Computed values

Formula & Symmetry & System & Functional & Result & experiment \\
\hline
MgZn$_2$O$_3$ & P6$_3$mc & - & r2SCAN & modulus of rigidity 45 GPa; Young's modulus 122 GPa & - \\
AgMg$_2$InTe$_4$ & I$\bar{4}$2m & - & r2SCAN+rVV10 & modulus of rigidity 13 GPa; Young's modulus 35 GPa & - \\
Rh$_3$SbTe$_2$(0001) slab & P6$_3$/mmc & - & r2SCAN+rVV10 & surface energy per unit area 0.22 J/m² & - \\
KCuAu$_4$ & Cmmm & - & r2SCAN & crystallographic density D$_x$ 12.21 g/cm³; energy above the convex hull of competing phases 8 meV atom⁻¹; cohesion energy 3.29 eV/atom; density of states at the Fermi level 0.22 per eV per atom & - \\
Zr$_2$NiSi$_4$SbTe & Cmmm & - & r2SCAN & modulus of rigidity 74 GPa; Young's modulus 180 GPa & - \\
chalcopyrite MgGeP$_2$(0 0 1) slab & - & - & r2SCAN & surface energy per unit area 0.96 J/m² & - \\
Cu$_3$ZnInSnO$_6$ & C2 & - & the Bethe-Salpeter equation (on r2SCAN's bands) & Bethe-Salpeter binding energy E$_b$ of the first singlet exciton 0.207 eV; E(first non-dark singlet) − E(S$_1$) 207 meV; E(S$_1$) − E(T$_1$) 82.6 meV & - \\
Ru$_3$Pt$_2$ & P6$_3$/mmc & - & r2SCAN & cell volume per atom 14.2 Å3/atom & - \\
CaAl2O4 & P21/m & - & HSE06 & cell volume per atom 10.7 Å3/atom & CaAl2O4 (P21/c): volume = 12.73 Å³/atom (diffraction) \\
LaAlO$_3$(2 1 1) slab & Imma & - & r2SCAN & surface energy per unit area 1.64 J/m² & - \\
Pd$_2$B & P$\bar{3}$m1 & - & r2SCAN & calculated VBM–CBM gap 0.00 eV & - \\
Sc$_2$Zr$_5$GeSe$_{14}$ & P1 & - & r2SCAN & crystallographic density D$_x$ 5.02 g/cm³; energy above the convex hull of competing phases 35 meV atom⁻¹; cohesion energy 4.95 eV/atom & - \\
NiSi2 & Fm-3m & (311) surface, no spin & r2SCAN & E$_{vac}$ − E$_F$ 4.98 eV & NiSi2 (Fm-3m): work function = 5.03 eV \\
Hf$_2$RuPdAs$_2$ & I$\bar{4}$2d & $\mathrm{He_{i}}$ & r2SCAN & He binding energy (one added atom) -1.08 eV; relaxation volume of one He interstitial 2.6 Å3; total magnetic moment of the cell with one extra He atom relative to the pristine cell 0.00 μ_B & - \\
Bi2OS2 & P4/nmm & - & rev-vdW-DF2 & cell volume per atom 22.0 Å3/atom & - \\
Fe11Si5 & Pm-3m & (110) surface, slab: large & RPBE & COOH adsorption energy using the revised PBE functional of Hammer, Hansen and Nørskov -1.07 eV; HCOO adsorption energy using the revised PBE functional of Hammer, Hansen and Nørskov -1.30 eV; COOH adsorption energy minus HCOO adsorption energy using the RPBE functional 0.23 eV & - \\
Rb2BaSiO4 & P213 & interstitial O & r2SCAN & O binding energy (one added atom) -0.47 eV; relaxation volume of one O interstitial 9.0 Å3; total magnetic moment of the cell with one extra O atom relative to the pristine cell 0.00 μ_B & - \\
Y$_2$Co$_3$Ru$_3$B$_4$ & P6/mmm & - & r2SCAN & incompressibility 225 GPa & - \\
Ni$_2$Pb$_3$Bi$_4$(0 1 1) slab & Pmn2$_1$ & spin-restricted & r2SCAN & surface energy per unit area 0.22 J/m² & - \\
scrutinyite-type SnO$_2$ & - & - & r2SCAN+rVV10 & formation energy per atom -1.94 eV/atom & SnO2 (P42/mnm): formation enthalpy = -138.1 kcal/mol (291 K) \\
Al$_5$O$_6$(AsO$_4$) & P1 & $\mathrm{V_{O}}^{×}$, O-rich limit & r2SCAN & formation enthalpy 2.57 eV & - \\
BaHfP2 & R-3m & - & r2SCAN & formation energy per atom -1.32 eV/atom & - \\
Cd$_2$Sn$_2$SbAs$_3$ & C2 & - & HSE06 & calculated minimum direct band gap 0.18 eV; bandgap calculated with spin–orbit coupling (SOC) 0.05 eV & - \\
CeZr$_6$Sn$_{16}$TcO$_{48}$ & P$\bar{3}$1m & - & HSE06 & calculated VBM–CBM gap 2.82 eV & - \\
chalcopyrite CuGaS$_2$ & - & $\mathrm{Ni_{Cu}}$ & the study of a defect (r2SCAN, against HSE06's band edges) & defect formation energy (DFE) with E$_F$ at the center of the band gap, under defect-favoring growth conditions 0.30 eV & - \\
Ag5V2O8 & P1 & - & r2SCAN & formation energy per atom -1.29 eV/atom & - \\
Cu$_3$FeS$_4$ & I$\bar{4}$2m & - & r2SCAN+rVV10 & crystallographic density D$_x$ 4.47 g/cm³; energy above the convex hull of competing phases 6 meV atom⁻¹; cohesion energy 4.11 eV/atom; density of states at the Fermi level 0.46 per eV per atom & Cu3FeS4 (idaite): density = 4.2 g/cm³ (specific gravity) \\
V$_5$Mn$_2$Ru(1 1 0) slab & P4/mmm & - & r2SCAN & surface energy per unit area 2.67 J/m² & - \\
double perovskite Eu$_2$HoTaO$_6$(1 0 $\bar{1}$) slab & - & - & r2SCAN & surface energy per unit area 1.28 J/m² & - \\
LiScNiGe & F$\bar{4}$3m & - & r2SCAN+rVV10 & calculated VBM–CBM gap 0.77 eV & - \\
Na$_2$AcF$_5$ & Cmcm & - & PBE0 & cell volume per atom 15.5 Å3/atom & - \\
Cu5In2Al3O10 & Cmcm & - & HSE06 & calculated minimum direct band gap 2.66 eV; bandgap calculated with spin–orbit coupling (SOC) 2.62 eV; crystallographic density D$_x$ 5.74 g/cm³; energy above the convex hull of competing phases 51 meV atom⁻¹ & - \\